crystal; symmetry; system; functional; remark; result; lab value
layered hexagonal (held flat) Al0.75Sc0.25N with Y on 2.08% of the cation sites; -; stress-free, one quasi-random Al35Sc12YN48 cell; DFT-PBEsol; not checked against measurements; "lattice constant a 3.417 Å; lattice constant c 4.258 Å"; -
wurtzite GaN with La on 8.33% of the cation sites; -; (0001) film at +2% biaxial strain, one quasi-random Ga44La4N48 cell; DFT (LDA); not checked against measurements; "lattice constant a 3.287 Å; lattice constant c 5.143 Å"; -
YNi₄Si; #65; with the a axis shorter than b; DFT-PBEsol; -; "lattice constant a 4.9958 Å; lattice constant b 8.0854 Å; lattice constant c 3.900 Å"; -
180° domain wall on the (112̄0) plane in wurtzite Zn₀.₇₅₀Mg₀.₂₅₀O; -; the armchair inversion boundary, one random arrangement of 240 sites; r2SCAN+rVV10; -; "lattice constant a (of a single domain) 3.235 Å; lattice constant c (of a single domain) 5.168 Å"; -
polar orthorhombic (Pca21) Hf0.5Zr0.5O2 with uncompensated vacancies on 1.56% of the O sites; -; (111) film at +2% biaxial strain, one quasi-random Hf16Zr16O63 cell; DFT-PBEsol; not checked against measurements; "lattice constant a 5.288 Å; lattice constant b 5.077 Å; lattice constant c 5.081 Å"; -
D022 Al3Hf; I4/mmm; D022 structure; RPBE; -; "lattice constant a 3.9738 Å; lattice constant c 8.9656 Å"; a = 3.893, c = 8.925 Å (D022)
Hf₀.₅Zr₀.₅O₂:Zn (Pca2₁, 3.12% cation-site substitution, 1.56% of O sites vacant for charge balance); -; stress-free, one quasi-random Zr16Hf15ZnO63 cell; DFT-PBEsol; not checked against measurements; "lattice constant a 5.236 Å; lattice constant b 5.033 Å; lattice constant c 5.069 Å"; -
wurtzite GaN with Ca on 4.17% of the cation sites and Hf on 4.17% of the cation sites; -; stress-free, one quasi-random Ga44Ca2Hf2N48 cell; DFT-HSE06; not checked against measurements; "lattice constant a 3.227 Å; lattice constant c 5.208 Å"; -
LuNiC2; Amm2; -; DFT-r2SCAN; the lattice has imaginary phonons at 295 K in one or more functionals; "lattice constant a 3.4606 Å; lattice constant b 4.4556 Å; lattice constant c 5.9227 Å"; a = 3.447, b = 4.473, c = 5.979 Å (orthorhombic CeNiC2-type, Amm2 setting, powder XRD, on the paper's own axes)
YPdPb; #189; -; DFT-r2SCAN; -; "lattice constant a 7.787 Å; lattice constant c 3.883 Å"; -
Li and Ti co-doped wurtzite AlN (8.33% and 16.7% of cation sites, respectively); -; stress-free, one quasi-random Al36Ti8Li4N48 cell; DFT-r2SCAN; not checked against measurements; "lattice constant a 3.161 Å; lattice constant c 4.971 Å"; -
Y₅Pt₃; #193; -; DFT-r2SCAN; -; "lattice constant a 8.451 Å; lattice constant c 6.190 Å"; -
perovskite compound SrTiO₃; -; (001) film at +1% biaxial strain, space group Ima2, pseudocubic axes a ≤ b; DFT (LDA); "not checked against measurements; its symmetry isn't settled"; "lattice constant a 3.892 Å; lattice constant b 3.892 Å; lattice constant c 3.824 Å; volume per formula unit 57.93 Å³; mean bond angle at the anions that join octahedra 169.5 degrees"; -
8-formula-unit CaTiO₃ perovskite supercell with 1 Ta substituted for Ti and 1 N for O; -; lowest arrangement found, stress-free, space group P1, pseudocubic axes a ≤ b ≤ c; r2SCAN+rVV10; not checked against measurements; "lattice constant a 3.814 Å; lattice constant b 3.823 Å; lattice constant c 3.846 Å; volume per formula unit 56.05 Å³; mean bond angle at the anions that join octahedra 153.7 degrees; largest deviation of a cell angle from 90° 1.0 degrees"; -
rutile-phase TiO₂ containing 2 Al in place of Ti and 1 vacant O site per 8 formula units; -; lowest arrangement found, (001) film at 0% biaxial strain, space group Cm, the ideal rutile cell's axes a ≤ b; r2SCAN+rVV10; not checked against measurements; "lattice constant a 4.534 Å; lattice constant b 4.534 Å; lattice constant c 2.954 Å; volume per formula unit 30.35 Å³; largest deviation of a cell angle from 90° 1.7 degrees"; -
polar Pca2₁ phase of HfO₂ with 6.25 cat.% Ti; -; (111) film at -1% biaxial strain, one quasi-random Hf30Ti2O64 cell; r2SCAN+rVV10; not checked against measurements; "lattice constant a 5.198 Å; lattice constant b 4.978 Å; lattice constant c 5.010 Å"; -
sphalerite-type GaN with Sr and Ti occupying 12.5% and 12.5% of the cation sublattice, respectively; -; stress-free, one quasi-random Ga36Sr6Ti6N48 cell; DFT-PBEsol; not checked against measurements; lattice constant a 4.629 Å; -
Heusler Ru₂NbAl; -; -; RPBE; -; lattice constant a 6.216 Å; a = 6.135 Å (diffraction)
Hf₀.₅Zr₀.₅O₂:Y (Pca2₁, 12.5% cation-site substitution, 3.12% of O sites vacant for charge balance); -; (001) film at +2% biaxial strain, one quasi-random Hf14Zr14Y4O62 cell; r2SCAN+rVV10; not checked against measurements; "lattice constant a 5.360 Å; lattice constant b 5.181 Å; lattice constant c 5.066 Å"; -
zinc blende Al0.83Sc0.17N with Gd on 4.17% of the cation sites; -; stress-free, one quasi-random Al38Sc8Gd2N48 cell; DFT-r2SCAN; not checked against measurements; lattice constant a 4.494 Å; -
polar orthorhombic (Pca21) Hf0.5Zr0.5O2 with Sr on 6.25% of the cation sites and compensating vacancies on 3.12% of the O sites; -; (001) film at -2% biaxial strain, one quasi-random Hf15Zr15Sr2O62 cell; DFT (LDA); not checked against measurements; "lattice constant a 5.115 Å; lattice constant b 4.902 Å; lattice constant c 5.138 Å"; -
polar orthorhombic (Pca21) ZrO2 with Sc on 6.25% of the cation sites and V on 6.25% of the cation sites; -; stress-free, one quasi-random Zr28Sc2V2O64 cell; DFT-PBEsol; not checked against measurements; "lattice constant a 5.280 Å; lattice constant b 5.026 Å; lattice constant c 5.063 Å"; -
sphalerite-type GaN with Zn and Zr occupying 8.33% and 8.33% of the cation sublattice, respectively; -; stress-free, one quasi-random Ga40Zn4Zr4N48 cell; DFT-r2SCAN; not checked against measurements; lattice constant a 4.548 Å; -
B-doped rocksalt Al₀.₆₇Sc₀.₃₃N with 2.08% of the cation sites substituted; -; stress-free, one quasi-random Al31Sc16BN48 cell; r2SCAN+rVV10; not checked against measurements; lattice constant a 4.216 Å; -